First-principles data

B₆ScTi₂ [P6/mmm, hexagonal] by PBEsol, at 300 K with vibrations -> volume at 300 K with vibrations by PBEsol 8.92 Å³ per atom
La2Al2I [P63/mmc] by PBEsol, at 300 K with vibrations -> volume at 300 K with vibrations by PBEsol 28.76 Å³ per atom [experimental value: volume 29.14 Å³/atom (diffraction)]
Sr4LaRh6P6 [Im-3m] by PBEsol, at 300 K with vibrations -> volume at 300 K with vibrations by PBEsol 18.51 Å³ per atom
HoRu₂Si₂ [I4/mmm, tetragonal] by PBEsol, at 300 K with vibrations -> volume at 300 K with vibrations by PBEsol 16.25 Å³ per atom [experimental value: volume 16.37 Å³/atom (diffraction)]
ZrNbSi [I4/mmm] by PBEsol, at 300 K with vibrations -> volume at 300 K with vibrations by PBEsol 17.79 Å³ per atom
CHf₅Si₃ [P6₃/mcm, hexagonal] by PBEsol, at 300 K with vibrations -> volume at 300 K with vibrations by PBEsol 16.30 Å³ per atom
CuLaSi [P6₃/mmc, hexagonal] by PBEsol, at 300 K with vibrations -> volume at 300 K with vibrations by PBEsol 20.93 Å³ per atom [experimental value: volume 21.41 Å³/atom (diffraction)]
As₃Mo₃Na₂ [P6̄m2, hexagonal] by PBEsol, at 300 K with vibrations -> volume at 300 K with vibrations by PBEsol 21.20 Å³ per atom
Ho2TcIn [Fm-3m] by PBEsol, at 300 K with vibrations -> volume at 300 K with vibrations by PBEsol 21.91 Å³ per atom
spinel CuS₄Ti₂ by PBEsol, at 300 K with vibrations -> volume at 300 K with vibrations by PBEsol 17.35 Å³ per atom [experimental value: volume 17.89 Å³/atom (293 K, diffraction)]
MoBeB [I41md] by PBEsol, at 300 K with vibrations -> volume at 300 K with vibrations by PBEsol 9.28 Å³ per atom
Al₂Hf₆Ir [P6̄2m, hexagonal] by PBEsol, at 300 K with vibrations -> volume at 300 K with vibrations by PBEsol 19.74 Å³ per atom
rock-salt CZr by PBEsol, at 300 K with vibrations -> volume at 300 K with vibrations by PBEsol 12.83 Å³ per atom [experimental value: volume 12.98 Å³/atom (298 K, diffraction)]
full-Heusler InNi₂Zr by PBEsol, at 300 K with vibrations -> volume at 300 K with vibrations by PBEsol 15.30 Å³ per atom
LaRuSi₂ [P2₁/m, monoclinic] by PBEsol, at 300 K with vibrations -> volume at 300 K with vibrations by PBEsol 18.83 Å³ per atom
zinc-blende BP by PBEsol, at 300 K with vibrations -> volume at 300 K with vibrations by PBEsol 11.66 Å³ per atom [experimental value: volume 11.77 Å³/atom (diffraction)]
NbP₂ [C2/m, monoclinic] by PBEsol, at 300 K with vibrations -> volume at 300 K with vibrations by PBEsol 15.72 Å³ per atom
B₂C₂Pr [I4/mcm, tetragonal] by PBEsol, at 300 K with vibrations -> volume at 300 K with vibrations by PBEsol 11.19 Å³ per atom [experimental value: B2C2Pr (P4/mbm): volume 11.07 Å³/atom (diffraction)]